## trigonal Na₂NiC₂ (P3̄m1)
HSE06 results
theoretical smallest valence-to-conduction band separation at the same k-point: 0.51 eV

## orthorhombic BaSrHf₂O₆ (Imm2)
HSE06 results
theoretical smallest valence-to-conduction band separation at the same k-point: 5.56 eV
mass density: 7.96 g/cm^3

## inverse spinel Mg2TiO4 (Imma)
HSE06 results
theoretical smallest valence-to-conduction band separation at the same k-point: 4.40 eV

## PdTiF8 (C2)
HSE06 results
theoretical smallest valence-to-conduction band separation at the same k-point: 3.67 eV

## monoclinic AgHgAsS₃ (Cc)
HSE06 results
theoretical smallest valence-to-conduction band separation at the same k-point: 2.17 eV
experiment: optical gap = 1.9 eV (at an unstated temperature)

## tetragonal ZnIn₂SnSb₄ (I4̄2m)
HSE06 results
theoretical smallest valence-to-conduction band separation at the same k-point: 0.41 eV

## TmAlO3 (Pnma)
PBE results
remark: 4f levels left out
theoretical smallest valence-to-conduction band separation at the same k-point: 5.84 eV

## hexagonal LiI (P6₃/mmc)
HSE06 results
theoretical smallest valence-to-conduction band separation at the same k-point: 5.27 eV
experiment: LiI (Fm-3m): band gap = 6.0 eV

## hexagonal Mg₃O(CO₃)₂ (P6̄2m)
HSEsol results
theoretical smallest valence-to-conduction band separation at the same k-point: 4.45 eV
mass density: 2.66 g/cm^3
decomposition energy ΔEd (compound minus competing phases): 216 meV/atom

## orthorhombic LaCu(CN₂)S (Cmcm)
HSEsol results
theoretical smallest valence-to-conduction band separation at the same k-point: 2.04 eV
mass density: 4.02 g/cm^3

## Y(SeH)Se (P21/m)
HSE06 results
theoretical smallest valence-to-conduction band separation at the same k-point: 2.62 eV

## trigonal WSeS (P3̄m1)
HSE06 results
theoretical smallest valence-to-conduction band separation at the same k-point: 2.11 eV
experiment: WSeS (alloy, P63/mmc): optical gap = 1.77 eV (1 layer, micro-photoluminescence peak)

## cubic CsH (Pm3̄m)
HSE06 results
theoretical smallest valence-to-conduction band separation at the same k-point: 1.77 eV
experiment: CsH (Fm-3m): band gap = 4.4 eV (at zero pressure)

## KPb2Cl5 (Cmmm)
HSE06 results
theoretical smallest valence-to-conduction band separation at the same k-point: 3.49 eV
theoretical SOC-corrected band gap: 2.72 eV
experiment: KPb2Cl5 (monoclinic, P21/c): band gap = 4.79 eV

## Pb2HgO2I2 (C2/m)
HSE06 results
theoretical smallest valence-to-conduction band separation at the same k-point: 2.96 eV

## tetragonal LaCuOSe (P4/nmm)
r2SCANh results
theoretical smallest valence-to-conduction band separation at the same k-point: 2.61 eV
mass density: 6.80 g/cm^3
decomposition energy ΔEd (compound minus competing phases): -64 meV/atom
experiment: band gap = 2.8 eV (direct)

## MnVO3 (P1)
HSE06 results
theoretical smallest valence-to-conduction band separation at the same k-point: 2.11 eV
mass density: 4.97 g/cm^3

## monoclinic Bi₈Te₅S₇ (Pm)
PBE results
theoretical smallest valence-to-conduction band separation at the same k-point: 0.78 eV

## monoclinic MgIO₄(IO₃) (C2)
r²SCAN results
theoretical smallest valence-to-conduction band separation at the same k-point: 1.50 eV

## monoclinic BaB₄O₇ (C2)
r²SCAN results
theoretical smallest valence-to-conduction band separation at the same k-point: 7.52 eV

## monoclinic KSc(SO₄)₂ (C2)
PBE0 results
theoretical smallest valence-to-conduction band separation at the same k-point: 6.62 eV
mass density: 2.77 g/cm^3
experiment: KSc(SO4)2 (monoclinic, KFe(SO4)2 type, C2/m): density = 2.49 g/cm³ (directly measured density)

## monoclinic CrTiCl₄ (C2/c)
r2SCAN+U+rVV10 results
theoretical smallest valence-to-conduction band separation at the same k-point: 1.07 eV

## Y2Ru2O7 (Fd-3m)
HSE06 results
theoretical smallest valence-to-conduction band separation at the same k-point: 1.79 eV

## monoclinic CuFeVO₅ (C2/c)
r2SCAN+U results
theoretical smallest valence-to-conduction band separation at the same k-point: 1.34 eV

## tetragonal CuGaGeS₄ (I4̄)
HSEsol results
theoretical smallest valence-to-conduction band separation at the same k-point: 2.97 eV
mass density: 3.97 g/cm^3
decomposition energy ΔEd (compound minus competing phases): 3 meV/atom
experiment: CuGaGeS4 (tetragonal): density = 3.83 g/cm³ (directly measured)

## hexagonal NaNbN₂ (P6₃/mmc)
r2SCAN+rVV10 results
theoretical smallest valence-to-conduction band separation at the same k-point: 1.62 eV

## K2TcBr6 (P4/mnc)
r2SCAN+rVV10 results
theoretical smallest valence-to-conduction band separation at the same k-point: 1.88 eV

## delta-RbPbI₃
HSE06 results
theoretical smallest valence-to-conduction band separation at the same k-point: 3.24 eV

## orthorhombic K₃GaAs₂ (Ibam)
HSEsol results
theoretical smallest valence-to-conduction band separation at the same k-point: 1.22 eV
mass density: 3.02 g/cm^3
decomposition energy ΔEd (compound minus competing phases): -15 meV/atom

## Rb2FeVO5 (P21)
HSE06 results
theoretical smallest valence-to-conduction band separation at the same k-point: 4.53 eV
mass density: 3.32 g/cm^3

## rhombohedral AgSbCl₆ (R3̄)
PBE results
theoretical smallest valence-to-conduction band separation at the same k-point: 0.88 eV

## monoclinic Cs₂NaVO₄ (P2₁/m)
HSE06 results
theoretical smallest valence-to-conduction band separation at the same k-point: 5.67 eV